Simulation summary

crystal  symmetry  system  functional  remark  result  experiment
Ta4AlB10  P6/mmm  titanium incorporated on the tantalum sublattice (site 1 of 2), 25% Ti  LDA+SOC  -  mean density of states in a window of roughly ±0.4 eV centred on EF 0.217 states/eV per atom  -
3R beta-CuCNS  -  tungsten incorporated on the copper sublattice, 1 in 8  HSE06  -  calculated energy gap between occupied and unoccupied states 0.860 eV; total spin moment ms of the cell 1 μ_B; maximum local spin moment 0.208 μ_B  -
VTe2  P-3m1  -  rVV10  -  mean density of states in a window of roughly ±0.4 eV centred on EF 0.876 states/eV per atom; spin polarization P close to the Fermi level 62.60 %; maximum local spin moment 1.358 μ_B  -
NaCaClBr2  Cmcm  (100) surface, 6.2 Å film  HSEsol  -  calculated VBM–CBM gap 4.78 eV  -
Na2LiTlCl6  R3  silver incorporated on the sodium sublattice (site 1 of 2), 1 in 6  SevenNet-0 (machine-learned potential)  -  energy of substitution 2.64 eV  -
LaSb5O12  R-3m  -  HSE06  -  calculated maximum gap around the Fermi energy 4.773 eV; calculated energy gap between occupied and unoccupied states 4.773 eV  -
L12 Pu3Ga (111)  -  7.7 Å film  EV93  not the ground state  mean density of states in a window of roughly ±0.2 eV centred on EF 3.030 states/eV per atom; spin polarization P close to the Fermi level 83.12 %; maximum local spin moment 5.729 μ_B  -
GaS  Pnnm  neutral gallium-site vacancy, 64-atom cell  HSE06  -  calculated maximum gap around the Fermi energy 2.261 eV; calculated energy gap between occupied and unoccupied states 0.000 eV  undoped GaS (phase not stated): band gap = 2.53 eV (single crystal, 298 K, indirect)
PbCdSe2  P63mc  -  PBEsol  -  atomic volume 29.4 A^3/atom  -
Cs2Mn3Se4  Ibam  neutral manganese-site vacancy (site 1 of 2), 36-atom cell, from the pure elements  r2SCAN  not the ground state  formation enthalpy 2.55 eV  -
SnGePb5Si  P222  -  PET-OMAD-S (machine-learned potential)  -  modulus of rigidity (Hill average) 12.75 GPa; aggregate Young's modulus Y (VRH) 34.28 GPa; maximum phonon frequency at Γ (simulation cell) 262.0 cm⁻¹; polycrystalline Poisson's ratio ν (Hill average) 0.344; polycrystalline longitudinal elastic wave velocity vl 2.686 km s⁻¹; transverse sound velocity vt of the polycrystalline aggregate 1.310 km s⁻¹  -
half-Heusler MgPtSn  -  neutral magnesium-site vacancy, 24-atom cell, from the pure elements  PET-OMat-S (machine-learned potential)  -  formation enthalpy 2.01 eV  -
MgSc2Se (11-20)  R-3m  5.4 Å film  PBEsol  -  WF 3.23 eV  -
Zn12SbAs7O24  P1  -  HSE06  doubtful: it includes the strain energy of another functional's geometry  formation energy from the elements -1.44 eV per atom  -
TiIrGe  P-62m  -  MS-PBEl  -  mean density of states in a window of roughly ±0.4 eV centred on EF 0.651 states/eV per atom  -
AlGaTe5  P1  -  r²SCAN+D3(BJ)  -  enthalpy of mixing ΔH_mix from the C2/m end members Al2Te5 and Ga2Te5 1.112 meV/atom  -
SrRh2B2N  I4/mmm  neutral boron-on-nitrogen antisite, 30-atom cell, from the pure elements  TM  doubtful: it includes the strain energy of another functional's geometry  formation enthalpy 3.12 eV  -
rhombohedral LaGaO3  R-3c  antimony incorporated on the gallium sublattice, 1 in 6  HSE06  -  calculated maximum gap around the Fermi energy 2.964 eV; calculated energy gap between occupied and unoccupied states 2.964 eV  undoped LaGaO3 (Pnma): band gap = 4.4 eV
HfTiAu8Zn6  Cmmm  -  WC  doubtful: it includes the strain energy of another functional's geometry  formation energy from the elements -0.29 eV per atom  -
RbIrPoO6  P312  neutral polonium self-interstitial, 27-atom cell, from the pure elements  PBEsol  -  formation enthalpy 1.16 eV  -
Ga6Te5Se  -  nanosheet  r²SCAN+D3(BJ)-ATM  doubtful  electron affinity χ 3.47 eV  -
Sc3CuZn3Si2  P31m  neutral scandium-site vacancy, 27-atom cell  r2SCAN  -  average nearest-neighbor outward relaxation at the defect site -0.029 Å; maximum host-atom displacement 0.080 Å  -
Fe3Ni  R-3m  -  PBEsol+SOC  -  total magnetic moment per atom 2.11 μB per atom  -
Ti2Te (110)  I4/mmm  12.3 Å film  mBEEF  -  WF 3.69 eV  -
TiMo5Al2  P-4m2  -  LDA  -  mean density of states in a window of roughly ±0.4 eV centred on EF 0.678 states/eV per atom  -
MgV4GaC2 (11-20)  P-6m2  4.4 Å film  r2SCAN  -  mean density of states in a window of roughly ±0.2 eV centred on EF 0.698 states/eV per atom  -
ZrSe2Br2  P-1  nanosheet, 2 layers  SCAN+rVV10  -  ionization potential (IP) 6.07 eV  -
As2Se5  Fdd2  -  PBEsol  doubtful  c-axis length 5.896 Å  -
Sr4PbSe5 (100)  I4/m  9.8 Å film  BEEF-vdW  -  calculated smallest direct gap 2.162 eV  -
Nb2TaW6  C2/m  -  PBEsol  -  mean density of states in a window of roughly ±0.4 eV centred on EF 0.454 states/eV per atom  -
Ti2WCuAl8  Amm2  iron incorporated on the aluminum sublattice (next to 8 Al, 1 Cu, 2 Ti and 1 W), 1 in 24  SOGGA11  doubtful: it includes the strain energy of another functional's geometry  energy of substitution -0.17 eV  -
TaW  P4/nmm  scandium incorporated on the tantalum sublattice, 1 in 16  PBEsol  -  mean density of states in a window of roughly ±0.4 eV centred on EF 0.765 states/eV per atom  -